According to a Pourbaix diagram (r2SCAN, with tabulated energies of ions and oxides), AlNiNb (Imma) (pH: 7) has a Pourbaix decomposition energy at pH 7 and 1.23 V of 6.16 eV atom⁻¹, an atomic fraction lost to dissolution or gas evolution at pH 7 and 1.23 V (excluding O and H) of 33 % and a Pilling–Bedworth ratio for the O-containing solids formed at pH 7 and 1.23 V of 1.7.
At the a Pourbaix diagram (r2SCAN, with tabulated energies of ions and oxides) level, SrZrB2O6 (R-3) (pH: 7) shows a Pourbaix decomposition energy at pH 7 and 1.23 V of 0.12 eV atom⁻¹, an atomic fraction lost to dissolution or gas evolution at pH 7 and 1.23 V (excluding O and H) of 75 % and a Pilling–Bedworth ratio for the O-containing solids formed at pH 7 and 1.23 V of 0.3.